Simulation summary

At the revPBE+D3 level, Si2GeN4 (Fd-3m) shows a calculated bandgap of 3.04 eV.
According to PBEsol, trigonal Sn2GeSi (P3m1) has a calculated bandgap of 0.00 eV.
At the HSE06 level, a sheet of Bi4Sb2STe8 (C2/m) (2 layers) shows a calculated bandgap of 0.87 eV.
According to PBEsol, rhombohedral NiCoVSi3 (R3m) has a calculated bandgap of 0.40 eV.
At the PBE level, tetragonal InAl2SrLiP4 (P-42m) shows a calculated bandgap of 0.96 eV.
At the WC level, tetragonal Pb2Sn2SeS3 (I4/mmm) shows a calculated bandgap of 0.00 eV.
At the HSE06 level, the tetragonal SnMg2SiN4(100) surface (I-4) (4.7 Å thick) shows a calculated bandgap of 1.65 eV.
At the r2SCAN level, orthorhombic TiTaO4 (Cmmm) shows a calculated bandgap of 0.00 eV.
According to HSE06@PBE, the monoclinic GaInN2(010) surface (Cm) (10.1 Å thick) has a calculated bandgap of 1.81 eV. As measured, In0.5Ga0.5N (alloy, wurtzite, P63mc) has a band gap of 1.75 eV (film, 295 K, optical absorption).
At the PBE+D3(BJ) level, In2Al3P2As3 (R3m) shows a calculated bandgap of 0.72 eV.
At the HSEsol level, rutile HfO2 shows a calculated bandgap of 5.41 eV. Measurements on HfO2 (monoclinic, P21/c) find a band gap of 5.8 eV.
At the PBEsol level, the trigonal InAlGaN3(11-20) surface (P3m1) (7.6 Å thick) shows a calculated bandgap of 0.00 eV.